First-principles data

## tungsten ditelluride (WTe2), ultrathin sheet
GGA-PBE results
electron affinity (EA): 3.65 eV

## TaReSi (space group Ima2), (100) biaxial strain, ε = +1.5%
PET-MAD-S 1.6 (machine-learned potential) results
mean atomic volume: 15.0 Å³/atom

## GaAlN2 (space group P3m1)
GGA-PBEsol results
bulk modulus B_0: 196 GPa

## η-Zr4Ru2N, at 16 gigapascals
GGA-PBEsol results
cell parameter a: 11.97 Å
volumetric mass density: 8.999 g/cm3
average nearest-neighbor distance: 2.398 Å
smallest first-neighbour distance of ruthenium: 2.617 Å
largest Ru–ligand distance in the first coordination shell: 3.105 Å
volume change: -6.966 %
experiment: Zr4Ru2N (Fd-3m) at ambient pressure: a = 12.3 Å (powder, X-ray diffraction)

## yttrium niobate (YNbO4) (space group P2_1), at 3 gigapascals
GGA-PBEsol results
mean atomic volume: 11.5 Å³/atom
experiment: YNbO4 (C2/c) at ambient pressure: volume = 12.36 Å³/atom (diffraction)

## GaB3SbAs3 (space group R3m)
PET-OMat-S (machine-learned potential) results
lowest q = 0 optical phonon frequency ν_opt (minus sign if imaginary): 111.8 cm⁻¹

## HgZnSeTe (space group R3m)
GGA-PBE results
remark: doubtful
elastic constant C44: 15.20 GPa
VRH Poisson's ratio: 0.339
longitudinal wave velocity of the polycrystalline aggregate: 3.157 km s⁻¹
polycrystalline transverse sound velocity: 1.557 km s⁻¹
Debye temperature Θ_D from the average sound velocity: 166.9 K

## SnSi4Ge5 (space group R3m)
PET-OMAD-S (machine-learned potential) results
lowest q = 0 optical phonon frequency ν_opt (minus sign if imaginary): 33.49 cm⁻¹

## SiGe (space group R-3m)
PET-MAD-S 1.6 (machine-learned potential) results
mean atomic volume: 21.4 Å³/atom

## GaAlAs2 (space group P3m1), on the lattice of GaAlP2
HSE06@PBE results
computed direct band gap: 2.156 eV

## SrPbNd4O8 (space group Amm2), (010) biaxial strain, ε = +3%
PET-OMat-S (machine-learned potential) results
mean atomic volume: 18.0 Å³/atom

## Sn2Ge2P2IBr, sheet, +0.75% biaxial strain in its plane
GGA-PBEsol results
remark: doubtful
hole effective mass (harmonic mean over directions): 0.575 mₑ